half-Heusler IrMnSb: calculated and measured properties

Lattice constant a: expt.: 6.164 Å (powder) | calculated: DFT-PBEsol 6.03 Å
Net moment: expt.: 1.27 μB (saturation moment per atom, C1_b half-Heusler) | calculated: DFT (r2SCAN) 1.102 μB/atom; rSCAN 1.09 μB/atom; DFT-PBEsol 1.005 μB/atom; revPBE 1.023 μB/atom; DFT-PBE 1.04 μB/atom; WC 1.016 μB/atom; TPSS 1.02 μB/atom; PBEsol+SOC 1.02 μB/atom